{"formula": "GaAl2B2N5", "sg": "R3m", "case": "R3m order with 0% unlike pairs", "xc": "PBE", "calculated band gap [eV]": 2.5}
{"formula": "Ge9Si2Sn", "sg": "P3m1", "case": "biaxial ε∥ = +2.4%, (0001) plane", "xc": "PBEsol", "energy relative to the unstrained cell [meV/atom]": 12.13, "mean in-plane stress, positive in tension [GPa]": 3.397}
{"formula": "ordered Zr1.5Ti0.5N", "sg": "Pm", "xc": "PBEsol", "shortest distance from Ti to its first shell of neighbours [Å]": 2.091, "longest distance from Ti to its first shell of neighbours [Å]": 2.102}
{"formula": "hafnium phosphide", "sg": "Fm-3m", "xc": "PBE", "density of states within about 0.2 eV of the Fermi level [states/eV per atom]": 0.420, "mean Fermi velocity [10⁵ m/s]": 8.760, "shear modulus (Hill average) [GPa]": 80.01, "Young's modulus (Hill average) [GPa]": 203.3, "elastic constant C11 [GPa]": 366.5, "elastic constant C12 [GPa]": 37.87}
{"formula": "Mg2Pb2SeTe3", "sg": "Fmm2", "xc": "PBE", "formation energy [eV per atom]": -0.6}
{"formula": "Fe2NiRu", "sg": "P4/mmm", "xc": "PBE", "remark": "doubtful", "formation energy [eV per atom]": 0.1}
{"formula": "InN2Y", "sg": "R-3m", "xc": "PBE0@PBE", "calculated smallest direct gap [eV]": 3.689}
{"formula": "wurtzite LaN", "sg": "P63mc", "xc": "MACE-MPA-0 (machine-learned potential)", "remark": "doubtful: it relaxed to a cell whose proportions differ from the given one's by over 8%", "volume [Å³ per atom]": 22, "experiment": "LaN (Fm-3m): volume 18.50 Å³/atom (diffraction)"}
{"formula": "AsBeNa", "sg": "F-43m", "xc": "PBE", "formation energy [eV per atom]": -0.1}
{"formula": "Ga5AlP6", "sg": "Cm", "case": "+0.75% shear strain between [001] and [010]", "xc": "PBE", "hole mass (harmonic mean over directions) [m_e]": 0.220, "energy relative to the unstrained cell [meV/atom]": 0.201, "shear stress [GPa]": 0.404}
{"formula": "LiMg2Pt", "sg": "Fm-3m", "case": "biaxial ε∥ = +0.5%, (001) plane", "xc": "PBEsol", "density of states within about 0.2 eV of the Fermi level [states/eV per atom]": 0.366, "mean Fermi velocity [10⁵ m/s]": 8.125, "energy relative to the unstrained cell [meV/atom]": 0.146, "mean in-plane stress, positive in tension [GPa]": 0.370}
{"formula": "MoW2", "sg": "P-3m1", "case": "biaxial ε∥ = +0.75%, (0001) plane", "xc": "PBEsol", "lowest optical phonon at the zone centre (negative if imaginary) [cm⁻¹]": 155.4}
{"formula": "CuMnP", "sg": "P4/nmm", "xc": "r²SCAN", "net magnetic moment [μB per atom]": 0.0}
{"formula": "HfPtS4", "sg": "P2/m", "case": "-1.5% strain applied along the [100] axis", "xc": "optB88-vdW", "mean electron effective mass [electron masses]": 0.41}
{"formula": "WMoIr2O8", "sg": "Pmmm", "xc": "TPSS", "remark": "doubtful: it includes the strain energy of another functional's geometry", "formation energy [eV per atom]": -1.3}
{"formula": "γ-InSe", "sg": "R3m", "case": "-2% uniaxial strain along [0001]", "xc": "SevenNet-0+D3(BJ) (machine-learned potential)", "remark": "without LO-TO splitting", "highest zone-center phonon frequency [cm⁻¹]": 236, "experiment": "unstrained InSe (γ (3R), R3m): highest zone-centre phonon 225 cm⁻¹ (single crystal, A1 nonpolar mode, Raman scattering)"}
{"formula": "barium nonahydridorhenate", "sg": "P6_3/mmc", "case": "with the lattice vectors of SrReH9", "xc": "PBE", "static dielectric constant": 10}
{"formula": "TiMoSeS", "sg": "P3m1", "xc": "PBEsol", "density of states within about 0.2 eV of the Fermi level [states/eV per atom]": 0.698, "mean Fermi velocity [10⁵ m/s]": 3.799}
{"formula": "Al2Mn6Pt", "sg": "P-62m", "case": "pressurized to 15 GPa", "xc": "PBEsol", "remark": "doubtful", "volume [Å³ per atom]": 11}
{"formula": "CdSnO2", "sg": "I4mm", "xc": "LDA", "calculated band gap [eV]": 0.8}
{"formula": "AsBrCdHg", "sg": "R3m", "case": "-3.6% strain applied along the [0001] axis", "xc": "r²SCAN", "volume [Å³ per atom]": 31}
{"formula": "Re2MoO9", "sg": "I4/mmm", "case": "I4/mmm order with 56% unlike pairs", "xc": "PBE", "formation energy [eV per atom]": -1.7}
{"formula": "B2 AgMg", "xc": "PBEsol", "elastic constant C44 [GPa]": 56.23, "Poisson's ratio (Hill average)": 0.310, "longitudinal speed of sound in a polycrystal [km/s]": 4.319, "transverse speed of sound in a polycrystal [km/s]": 2.266, "elastic Debye temperature [K]": 289.7, "experiment": "C44 47.5 GPa (at 300 K, by ultrasonic pulse-echo, on a single crystal)"}
{"formula": "GePbS3Se", "sg": "P1", "xc": "PBEsol", "remark": "doubtful", "hole mass (harmonic mean over directions) [m_e]": 0.556}
{"formula": "calcium chloride", "sg": "Fm-3m", "xc": "PBEsol", "static dielectric constant": 10, "experiment": "CaCl2 (deformed rutile, Pnnm): static permittivity 10.5"}
{"formula": "hexagonal sodium bismuthide", "sg": "P6_3/mmc", "xc": "PBEsol+D4", "lowest optical phonon at the zone centre (negative if imaginary) [cm⁻¹]": 33.26}
{"formula": "ordered NiGe0.125Si0.875", "sg": "Cm", "case": "biaxial ε∥ = -1.5%, (001) plane", "xc": "PBEsol", "lattice constant a [Å]": 10.96, "lattice constant b [Å]": 6.586, "lattice constant c [Å]": 5.225, "density [g/cm³]": 6.508, "mean distance to the nearest neighbour [Å]": 2.268, "shortest distance from Ni to its first shell of neighbours [Å]": 2.248}
{"formula": "As6GdSr2", "sg": "P2_1/c", "xc": "PBE+U", "lattice constant a [Å]": 6.338, "lattice constant b [Å]": 12.30, "lattice constant c [Å]": 7.983, "β of the conventional cell [°]": 128.1}
{"formula": "AlBaGeH", "sg": "P3m1", "xc": "RPBE", "calculated band gap [eV]": 0.8}
{"formula": "CrS2Se2Ta", "sg": "P3m1", "case": "biaxial ε∥ = +0.75%, (0001) plane", "xc": "rev-vdW-DF2", "lattice constant a [Å]": 3.289, "lattice constant c [Å]": 12.31, "density [g/cm³]": 6.550, "mean distance to the nearest neighbour [Å]": 2.442, "shortest distance from Cr to its first shell of neighbours [Å]": 2.343, "longest distance from Cr to its first shell of neighbours [Å]": 2.465}
{"formula": "ordered InP0.875As0.125", "sg": "Cm", "xc": "PET-OMAD-S (machine-learned potential)", "formation energy [eV per atom]": -0.1}
{"formula": "wurtzite gallium phosphide", "case": "-1.5% biaxial strain in (0001), no Poisson relaxation", "xc": "RPBE", "calculated smallest direct gap [eV]": 1.581, "experiment": "GaP (P63mc): band gap 2.19 eV (nanostructure, film, 10 K, photoluminescence excitation)"}